DFT results

- sodium silver platinum fluoride (NaAgPtF6) (P312, trigonal): DD-PBE0 calculated band-gap energy 6.0 eV
- intermetallic SrCu4Ag (R3m, rhombohedral): DFT-HSE06 calculated band-gap energy 0.0 eV
- thallium cobalt chloride (TlCoCl3) (P63/mmc, hexagonal), ε_biax = -1.6% in the (10-10) plane: DFT-PBEsol calculated band-gap energy 0.0 eV
- CaRhO6I (P312, trigonal): DD-RSH-CAM calculated band-gap energy 4.8 eV
- intermetallic WRuIrRh (Pmmm, orthorhombic): DFT-PBEsol calculated band-gap energy 0.0 eV
- monoclinic AlNbO4: HISS calculated band-gap energy 6.1 eV
- magnesium cadmium selenide (MgCd3Se4) (P-43m, cubic): DFT-HSE06 calculated band-gap energy 2.0 eV
- cesium silver oxide (CsAgO2) (Pmmm, orthorhombic): N12 calculated band-gap energy 0.6 eV
- intermetallic Mo2Pt3Ni (P-6m2, hexagonal): HSEsol calculated band-gap energy 0.0 eV
- intermetallic RuGa2 (Fddd, orthorhombic), at p = 3 GPa: DFT-HSE06 calculated band-gap energy 0.6 eV; vs observed: RuGa2 (Fddd) at ambient pressure: band gap = 0.42 eV (thermal gap)
- yttrium aluminum nitride (Y3AlN4) (R3m, rhombohedral), keeping the In3AlN4 lattice: DFT-HSE06 calculated band-gap energy 2.9 eV
- barium scandium copper selenide (BaScCuSe3) (Cmcm, orthorhombic), keeping the BaScCuS3 lattice: TASK calculated band-gap energy 1.1 eV
- intermetallic WNi3Cu2 (P4/mmm, tetragonal), keeping the WNi3Zn2 lattice: DFT-HSE06 calculated band-gap energy 0.0 eV
- PtNiSi (P4/nmm): mBEEF calculated band-gap energy 0.0 eV; vs observed: PtNiSi (P-62m): band gap = 0 eV (metallic, no gap)
- cesium zinc bismuth arsenide (CsZn4BiAs2) (P4/mmm, tetragonal), under uniaxial strain of -1% in the [001] direction: HISS (remark: doubtful) calculated band-gap energy 0.3 eV
- intermetallic YZrIn2 (Fm-3m, cubic): DFT-HSE06 calculated band-gap energy 0.0 eV
- MgSnCu4 (F-43m): DFT-HSE06 calculated band-gap energy 0.0 eV
- intermetallic La2PtSn3 (Imm2, orthorhombic): DFT-HSE06 calculated band-gap energy 0.0 eV
- ZrPt2S2Te4 (P3m1, trigonal), ε_biax = +2.25% in the (0001) plane: HISS calculated band-gap energy 0.0 eV
- sodium lead mercury chloride (Na2PbHgCl6) (R3, rhombohedral), under uniaxial strain of +1.5% in the [1-100] direction: HSEsol+SOC calculated band-gap energy 3.1 eV
- potassium bismuth selenide (KBiSe2) (R3m, rhombohedral), at p = 6 GPa: DD-RSH-CAM calculated band-gap energy 1.8 eV; vs observed: KBiSe2 (R-3m): optical gap = 1.09 eV (at room temperature, by diffuse reflectance, on a powder)
- zirconium tin selenide (ZrSn2Se6) (P-3m1, trigonal): r2SCAN+D3(BJ) calculated band-gap energy 0.7 eV
- gallium aluminum antimonide (Ga2AlSb3) (I-4m2, tetragonal): WC calculated band-gap energy 0.4 eV
- LaGaOTe2 (Pca21, orthorhombic): GW (G0W0@PBE) calculated band-gap energy 1.0 eV
- AgNCO (P21/m, monoclinic): rev-vdW-DF2 calculated band-gap energy 3.1 eV
- InGaY2N4 (R3m), +3.6% uniaxial strain along [11-20]: DD-r2SCANH calculated band-gap energy 1.8 eV
- cubic Na3Sb: GLLB-SC calculated band-gap energy 2.1 eV; vs observed: Na3Sb (hexagonal, P63/mmc): band gap = 1.1 eV (n-type photocathode)
- AlNbMo4 (P-3m1): HSEsol calculated band-gap energy 0.0 eV
- Ga3Al2P3Sb2 (Imm2), -2% biaxial strain in the (001) plane: PBE0 calculated band-gap energy 1.4 eV
- magnesium iron hydride (Mg2FeH6) (Fm-3m, cubic): B3LYP calculated band-gap energy 4.6 eV
- FeGaSi (F-43m): HSEsol calculated band-gap energy 0.0 eV
- LaYInAl (F-43m), on the lattice of LaYInZn: rev-vdW-DF2 calculated band-gap energy 0.0 eV